With rev-vdW-DF2, we obtain for trigonal C4Ge2Pb3Sn3 (P3m1, No. 156) a DOS within ~0.4 eV of EF of 0.276 states/eV per atom.

Calculations on NaLiPd6 (C2/m) with PET-OMat-S (machine-learned potential) yield a mean atomic volume of 15.4 Å^3/atom.

With DFT (r2SCAN), we obtain for monoclinic ordered Si1.5Ge1.5N4 (C2, No. 5) a computed minimum direct band gap of 3.629 eV.

With DFT-PBEsol, we obtain for Ag2Cu2Al (R3m) (+3.6% uniaxial strain along [0001]) (remark: doubtful) a mean transverse normal strain of -1.029 %.

Experimentally, GeO2 (P42/mnm) at ambient pressure has a volume of 9.22 Å³/atom (diffraction). With DFT (LDA), we obtain for rutile germanium dioxide (at 16 GPa) a mean atomic volume of 8.7 Å^3/atom.

Calculations on Si3Ge2Sn (P3m1) with PET-MAD-S 1.6 (machine-learned potential) yield a C44 of 35.18 GPa, a Hill-averaged Poisson ratio of 0.257, an empirically estimated Vickers hardness of 6.052 GPa, a vL (polycrystal) of 5.442 km s⁻¹, a vt (polycrystal) of 3.111 km s⁻¹ and a Debye temperature ΘD from the average sound velocity of 360.5 K.

Calculations on monoclinic ordered Sc0.75Al0.25N (C2/m, No. 12) with DFT (r2SCAN) yield a ρ_calc of 4.229 g/cc, an avg. NN distance rNN of 2.134 Å, a lattice parameter a of 9.859 Å, a cell length b of 4.428 Å, a lattice constant c of 8.746 Å and a lattice parameter β (conventional cell) of 116.3 degrees.

With DFT-PBEsol, we obtain for hexagonal O8Si3Ti (P-6m2, No. 187) (P-6m2 ordering, 50% unlike pairs) a formation energy per atom of -2.86 eV per atom.

With DFT-PBEsol, we obtain for wurtzite-derived zinc silicon nitride (at 20 GPa) (remark: doubtful) a harmonic average of the effective mass of holes over crystal directions of 1.099 m_0.

With DFT-PBEsol, we obtain for a nanosheet of HfS8Sn2Ta a lattice parameter a of 3.546 Å, a cell length b of 12.80 Å, an avg. NN distance rNN of 2.502 Å, a z_max − z_min of the atomic positions of 3.020 Å, a min. Hf–1NN distance of 2.526 Å and a distance from Hf to its farthest first-shell neighbor of 2.567 Å.

Measurements on GaP (F-43m) find a volume of 20.24 Å³/atom (diffraction). Calculations on wurtzite gallium phosphide (P63mc, No. 186) with r2SCAN+D4 yield a mean atomic volume of 20.0 Å^3/atom.

With DFT-PBE, we obtain for monoclinic AlGaInO6Sc (Cm, No. 8) (uniaxial strain ∥ [010]: +1.5%) a strain energy per atom of 1.948 meV per atom and a uniaxial stress (tension positive) of 3.490 GPa.

Calculations on trigonal P2PbSi (P3m1, No. 156) with PBE+D3(BJ) yield a ρ_calc of 4.861 g/cc, an avg. NN distance rNN of 2.350 Å, a lattice parameter a of 3.724 Å, a lattice constant c of 8.453 Å and a d_avg (P site to first-shell neighbours) of 2.311 Å.

With DFT-PBE, we obtain for cubic AuBr6Cs2In (Fm-3m, No. 225) (at 1 GPa) a mean atomic volume of 33.7 Å^3/atom.

With DFT (r2SCAN), we obtain for ScSn2 (Fd-3m) a mean atomic volume of 25.7 Å^3/atom.

With GFN1-xTB (tight binding), we obtain for SnSi4Ge5 (R3m) (-1% biaxial strain in the (0001) plane) a DOS within ~0.2 eV of EF of 0.068 states/eV per atom, a strain energy per atom of 2.213 meV per atom and a direction-averaged in-plane stress σip (positive for tension) of -1.434 GPa.